Computed values

Within PBEsol, Ba-site La (site 3 of 4) in In3Ba7O2 [P2/m] (1 in 14) is found to have a substitutional energy of -0.25 eV.

Cd substituting for In in Hf3InN2 [P63/mmc] (1 in 6) was studied in PET-MAD-S 1.6 (machine-learned potential), where its substitutional energy equals 0.46 eV.

The (10-10) surface of CaZnIn [P-62m] (6.3 Å film) was studied in r2SCAN+rVV10, where its work function Φ equals 2.96 eV.

A neutral Sb-site vacancy (8-fold site) in KCsSb3 [Fmmm] (30-atom cell, from the pure elements) was studied in GAM, where its formation enthalpy equals 1.04 eV.

Within PET-MAD-S 1.6+D3(BJ) (machine-learned potential), Au-site Mg in Au3FrSe2 [P-3m1] (1 in 18) is found to have a substitutional energy of -1.38 eV.

Within r2SCAN+rVV10, a neutral Sn-on-Si antisite (site 4 of 5) in SnSi4 [Cm] (30-atom cell, Sn-rich) is found to have a formation enthalpy of 0.47 eV.

The (110) surface of Sr2GeO4 [P21/m] (7.9 Å film) was studied in BEEF-vdW, where its ionization potential (IP) equals 4.31 eV.

Within HSE06, the (11-20) surface of PtNiF2 [R-3m] (8.4 Å film) (remark: doubtful: it includes the strain energy of another functional's geometry) is found to have an E_surf of 0.41 J m⁻².

Within HSE06, Au2Pt [P-3m1] is found to have an average DOS within approximately ±0.2 eV of the Fermi level of 0.301 states/eV per atom and a mean Fermi speed of 11.44 10⁵ m/s.

Within N12-SX, InBa2O3Br(100) surface [P4/nmm] (8.5 Å film) is found to have a computed lowest direct band-gap energy E_dir of 2.916 eV.

Within HLE17, Ni6Fe(10-11) surface [R-3] (12.3 Å film) is found to have a work function Φ of 4.78 eV.

RhMn3(111) surface [Pm-3m] (4.1 Å film) was studied in PBEsol, where its computed VBM–CBM gap equals 0.00 eV.

Within HSE06, VRb2Cl3F(100) surface [Immm] (10.5 Å film) (remark: not the ground state) is found to have an E_vac − E_CBM of 1.27 eV.

As measured, MgCu2SiS4 (Pmn21) has an optical gap of 3.2 eV (at an unstated temperature, by diffuse reflectance). Within evGW@r2SCAN, MgCu2SiS4 [Pmn21] is found to have a computed largest gap near E_F of 2.966 eV and a computed E_gap (HOMO-LUMO) of 2.966 eV.

O-site S in lanthanum oxide [R-3c] (1 in 18) was studied in HSE06, where its lattice parameter a equals 6.276 angstrom, its cell length c equals 16.09 angstrom, its ⟨d⟩ from the doped site to its 4 NNs equals 2.890 angstrom and its volume change per atom equals 3.842 %.

Ni3Fe2Mn(100) surface [C2/m] (11.1 Å film) was studied in r2SCAN+rVV10 (remark: doubtful: it includes the strain energy of another functional's geometry), where its E_surf equals 2.57 J m⁻².